DFT results

At the DFT (PBEsol) level, DyY3Ni2Ge6 (P6/mmm) shows a D(E) averaged from about 0.4 eV below to about 0.4 eV above EF of 0.829 states/eV per atom, a spin polarization around the Fermi energy of -52.43 % and a maximum local spin moment of 4.598 μ_B.

At the optB88-vdW level, Mg4Sc5Au (P4/mmm, No. 123) shows a D(E) averaged from about 0.4 eV below to about 0.4 eV above EF of 1.088 states/eV per atom.

At the DFT (r2SCAN) level, MgNi9Sb2 (P4/mmm, No. 123) shows a D(E) averaged from about 0.4 eV below to about 0.4 eV above EF of 0.584 states/eV per atom, a spin polarization around the Fermi energy of -18.70 % and a maximum local spin moment of 0.533 μ_B.

At the hybrid DFT (HSE06) level, a neutral O vacancy (next to 1 V) in VRuMo2O10 (P4) (28-atom cell) shows a D(E) averaged from about 0.4 eV below to about 0.4 eV above EF of 0.081 states/eV per atom and a maximum local spin moment of 1.459 μ_B.

At the OFR2 level, a neutral Hf-site vacancy (V(Hf)) (next to 5 Bi, 3 Hf and 1 Ti) in Hf3TiBi4 (Pmmn, No. 59) (32-atom cell) shows a D(E) averaged from about 0.4 eV below to about 0.4 eV above EF of 0.782 states/eV per atom.

At the HSE12s level, Ti4MoRh11 (Ama2, No. 40) (far pair) shows a D(E) averaged from about 0.4 eV below to about 0.4 eV above EF of 0.621 states/eV per atom.

According to DFT (PBEsol), a neutral Mg vacancy (next to 12 Cu, 1 In and 3 Mg) in Mg3Cu8In (Cm) (36-atom cell) has a D(E) averaged from about 0.4 eV below to about 0.4 eV above EF of 0.380 states/eV per atom.

At the HISS level, Fe5Ga3 (Cmmm, No. 65) (remark: doubtful: it relaxed to a cell whose proportions differ from the given one's by over 8%) shows a D(E) averaged from about 0.4 eV below to about 0.4 eV above EF of 0.248 states/eV per atom, a spin polarization around the Fermi energy of -15.77 % and a maximum local spin moment of 3.175 μ_B.

At the DFT (r2SCAN) level, In substituting for Nb (In(Nb)) in Ta2NbMoSe8 (P-6m2, No. 187) (1 in 4) (remark: doubtful: the cells may differ in a second way, such as a distortion that only some of them made, so their differences needn't come from the stated change) shows a D(E) averaged from about 0.4 eV below to about 0.4 eV above EF of 0.423 states/eV per atom.

At the optB88-vdW level, Co substituting for Rh (Co(Rh)) in Y3RhZn2 (P4/mmm, No. 123) (1 in 4) shows a D(E) averaged from about 0.4 eV below to about 0.4 eV above EF of 0.747 states/eV per atom, a spin polarization around the Fermi energy of -2.52 %, a net spin magnetic moment per cell of 0.365 μ_B and a maximum local spin moment of 0.758 μ_B.

At the r2SCAN+SOC level, a neutral Sn antisite on the Hf site (Sn(Hf)) (6-fold site) in Hf3SnN2 (P6_3/mmc, No. 194) (36-atom cell) shows a D(E) averaged from about 0.4 eV below to about 0.4 eV above EF of 0.271 states/eV per atom.

According to DFT (PBEsol), a neutral C vacancy (site 2 of 3) in TaNb4C5 (R-3m) (40-atom cell) has a D(E) averaged from about 0.4 eV below to about 0.4 eV above EF of 0.367 states/eV per atom.

At the hybrid DFT (HSE06) level, Co2FeSi (Fm-3m, No. 225) shows a D(E) averaged from about 0.4 eV below to about 0.4 eV above EF of 0.114 states/eV per atom, a spin polarization around the Fermi energy of 99.75 % and a maximum local spin moment of 3.314 μ_B. Experiment gives it an ordered moment of 2.6 μB (L2_1 full Heusler, for Fe, 300 K, XMCD at L2).

At the DFT (PBEsol) level, a neutral Sn antisite on the Mn site (Sn(Mn)) in Mn2Pd4InSn (R-3m, No. 166) (32-atom cell) shows a D(E) averaged from about 0.4 eV below to about 0.4 eV above EF of 0.447 states/eV per atom, a spin polarization around the Fermi energy of -24.69 %, a net spin magnetic moment per cell of 29.17 μ_B and a maximum local spin moment of 3.950 μ_B.

At the DFT (r2SCAN) level, a neutral Ge-site vacancy (V(Ge)) (site 3 of 3) in Mo2Ge3 (C2/m, No. 12) (30-atom cell) shows a D(E) averaged from about 0.4 eV below to about 0.4 eV above EF of 0.513 states/eV per atom.

According to HSE12s, the neutral Pt self-interstitial (Pt(i)) in La2Pt3NiAl4 (P-4m2, No. 115) (30-atom cell) has a D(E) averaged from about 0.4 eV below to about 0.4 eV above EF of 0.534 states/eV per atom.

According to optB88-vdW, Au substituting for Rh (Au(Rh)) in A15 Nb3Rh (6.25% Au) has a D(E) averaged from about 0.4 eV below to about 0.4 eV above EF of 0.951 states/eV per atom.

According to optB88-vdW, WRh3 (P63/mmc) has a D(E) averaged from about 0.4 eV below to about 0.4 eV above EF of 0.715 states/eV per atom.

At the DFT (PBEsol) level, Tl substituting for Al in SrInAlGe2 (P3m1) (1 in 9) shows a D(E) averaged from about 0.4 eV below to about 0.4 eV above EF of 0.160 states/eV per atom.

According to DFT (PBEsol), Ti substituting for vanadium (Ti(V)) in YV4Fe8 (I4/mmm, No. 139) (1 in 8) (remark: doubtful) has a D(E) averaged from about 0.4 eV below to about 0.4 eV above EF of 1.168 states/eV per atom, a spin polarization around the Fermi energy of -5.87 %, a net spin magnetic moment per cell of 15.19 μ_B and a maximum local spin moment of 1.315 μ_B.

According to HSEsol, Ru substituting for Ir (Ru(Ir)) in IrCoNi2Al4 (R-3m, No. 166) (1 in 4) has a D(E) averaged from about 0.4 eV below to about 0.4 eV above EF of 0.169 states/eV per atom, a spin polarization around the Fermi energy of 30.27 %, a net spin magnetic moment per cell of 8.9 μ_B and a maximum local spin moment of 1.520 μ_B.

At the WC level, antiperovskite Ca3TlN shows a D(E) averaged from about 0.4 eV below to about 0.4 eV above EF of 0.690 states/eV per atom.

According to DFT (PBEsol), As substituting for Bi (As(Bi)) in Mg2Au3Bi (P4/mmm, No. 123) (1 in 4) has a D(E) averaged from about 0.4 eV below to about 0.4 eV above EF of 0.378 states/eV per atom.

At the hybrid DFT (HSE06) level, Cd substituting for Ni (Cd(Ni)) in FePt2Ni (P4/mmm, No. 123) (25% Cd) shows a D(E) averaged from about 0.4 eV below to about 0.4 eV above EF of 0.338 states/eV per atom, a spin polarization around the Fermi energy of -45.03 %, a net spin magnetic moment per cell of 20.79 μ_B and a maximum local spin moment of 3.743 μ_B.

At the TPSS level, Mg7Al (I4/mmm) (remark: doubtful) shows a D(E) averaged from about 0.4 eV below to about 0.4 eV above EF of 0.447 states/eV per atom.

At the DFT (r2SCAN) level, Ga substituting for As (Ga(As)) in ZrNi5As (P4/mmm, No. 123) (1 in 4) shows a D(E) averaged from about 0.4 eV below to about 0.4 eV above EF of 0.379 states/eV per atom.

At the r2SCAN+SOC level, a neutral Ti antisite on the Mo site (Ti(Mo)) (next to 4 Mo and 4 Ti) in TiNbMo2 (F-43m, No. 216) (32-atom cell) shows a D(E) averaged from about 0.4 eV below to about 0.4 eV above EF of 1.143 states/eV per atom.

According to WC, a neutral Cu vacancy (9-fold site) in La3Cu4Zn7 (C2/m) (28-atom cell) has a D(E) averaged from about 0.4 eV below to about 0.4 eV above EF of 0.598 states/eV per atom.

According to DFT (LDA), AuAg5Zn6 (Cmmm, No. 65) has a D(E) averaged from about 0.4 eV below to about 0.4 eV above EF of 0.239 states/eV per atom.

According to DFT (r2SCAN), TaW4Mo3 (Pmmm, No. 47) has a D(E) averaged from about 0.4 eV below to about 0.4 eV above EF of 0.418 states/eV per atom.

At the BEEF-vdW level, Mo substituting for Nb (Mo(Nb)) in CrNbCN (R3m, No. 160) (1 in 7) shows a D(E) averaged from about 0.4 eV below to about 0.4 eV above EF of 0.356 states/eV per atom, a spin polarization around the Fermi energy of -3.94 %, a net spin magnetic moment per cell of 13.12 μ_B and a maximum local spin moment of 2.235 μ_B.

According to DFT (PBEsol), the neutral Y self-interstitial (Y(i)) in La5YAs6 (C2/m, No. 12) (36-atom cell) has a D(E) averaged from about 0.4 eV below to about 0.4 eV above EF of 0.246 states/eV per atom.